## NaTlS2 in #166
r2SCAN meta-GGA results
volume: 22.2 Å³/atom

## zinc-blende CdTe, (001) biaxial strain, ε = +3.6%
DFT (PBEsol) results
volume: 35.0 Å³/atom
measured: unstrained CdTe (F-43m): volume = 34.01 Å³/atom (diffraction)

## bcc Ta, (001) biaxial strain, ε = +3%
r2SCAN meta-GGA results
volume: 18.5 Å³/atom
measured: unstrained Ta (Im-3m): volume = 18.01 Å³/atom (diffraction)

## L21 TiNi2Ga
DFT-LDA results
volume: 11.9 Å³/atom
measured: volume = 12.71 Å³/atom (diffraction)

## VAlNAs in #156
r2SCAN meta-GGA results
volume: 16.3 Å³/atom

## TiHfCAs in #123
r2SCAN meta-GGA results
volume: 15.4 Å³/atom

## AlB2-type ZrB2, [11-20] axis strained uniaxially by +1.6%
rev-vdW-DF2 results
volume: 10.4 Å³/atom
measured: unstrained ZrB2 (P6/mmm): volume = 10.18 Å³/atom (diffraction)

## MgZnO2 in #156, [0001] axis strained uniaxially by +3%
PBEsol+D3 results
volume: 11.9 Å³/atom

## marcasite-type RuAs2, (100) biaxial strain, ε = -0.75%
PET-OMat-S (machine-learned potential) results
volume: 17.1 Å³/atom
measured: unstrained RuAs2 (Pnnm): volume = 16.61 Å³/atom (diffraction)

## Mg4Ag3PdSb4 in P-43m
PET-OMAD-S (machine-learned potential) results
volume: 22.0 Å³/atom

## w-BN in #186, (11-20) biaxial strain, ε = +0.8%
GFN1-xTB (tight binding) results
volume: 6.0 Å³/atom
measured: unstrained BN (F-43m): volume = 5.91 Å³/atom (diffraction)

## Ti3CN2 in P-3m1
PBEsol+SOC results
volume: 9.5 Å³/atom

## fluorite-type PtSn2 in #225
DFT (PBE) results
volume: 23.4 Å³/atom
measured: volume = 22.19 Å³/atom (diffraction)

## PdAs2 in #205
DFT (PBEsol) results
volume: 18.0 Å³/atom
measured: volume = 17.87 Å³/atom (diffraction)

## W2NbCN2 in P3m1
DFT (PBEsol) results
volume: 10.4 Å³/atom

## fluorite-type AuIn2, at a pressure of 8 GPa
PET-OMat-S (machine-learned potential) results
volume: 22.2 Å³/atom
measured: AuIn2 (Fm-3m) at ambient pressure: volume = 22.91 Å³/atom (diffraction)

## KTaO3 in Pm-3m, at 4 GPa
DFT (PBEsol) results
volume: 12.5 Å³/atom
measured: KTaO3 (Pm-3m) at ambient pressure: volume = 12.69 Å³/atom (298 K, diffraction)

## CuAlO2 in R-3m
PET-OMAD-S (machine-learned potential) results
volume: 9.2 Å³/atom
measured: volume = 10.04 Å³/atom (diffraction)

## rock-salt MgS, (001) biaxial strain, ε = +2%
MS2 results
volume: 18.0 Å³/atom
measured: unstrained MgS (Fm-3m): volume = 17.61 Å³/atom (diffraction)

## C15 NaPt2 in #227
DFT (PBEsol) results
volume: 17.4 Å³/atom
measured: volume = 17.45 Å³/atom (diffraction)

## GeP3 in R-3m
PET-MAD-S 1.6 (machine-learned potential) results
volume: 17.9 Å³/atom
measured: volume = 17.81 Å³/atom (diffraction)

## Mg3ZnO4 in #221
PET-OMAD-S (machine-learned potential) results
volume: 9.5 Å³/atom

## wurtzite ZnSe in #186
MS2 results
volume: 22.6 Å³/atom
measured: volume = 22.39 Å³/atom (diffraction)

## TiMo2 in I4/mmm
r2SCAN meta-GGA results
volume: 15.7 Å³/atom

## defect chalcopyrite HgIn2Te4 in I-4
PET-OMAD-S (machine-learned potential) results
volume: 34.3 Å³/atom
measured: volume = 33.81 Å³/atom (diffraction)

## monoclinic LaNbO4
PET-OMAD-S (machine-learned potential) results
volume: 14.0 Å³/atom
measured: volume = 13.95 Å³/atom (diffraction)

## hcp Hf in #194
r2SCAN meta-GGA results
volume: 22.3 Å³/atom
measured: volume = 22.35 Å³/atom (diffraction)

## rock-salt LiH
DFT (PBEsol) results
volume: 7.8 Å³/atom
measured: volume = 8.45 Å³/atom (diffraction)

## α-TiPt
DFT (PBEsol) results
volume: 15.1 Å³/atom
measured: TiPt (Pm-3m): volume = 16.26 Å³/atom (diffraction)

## Ag2S in #224
PW91 results
volume: 26.8 Å³/atom
measured: Ag2S (P21/c): volume = 18.90 Å³/atom (diffraction)

## NaTlO2 in #166
MACE-MPA-0+D3(BJ) (machine-learned potential) results
volume: 13.6 Å³/atom

## CdMgS2 in P3m1
PET-MAD-S 1.6 (machine-learned potential) results
volume: 24.0 Å³/atom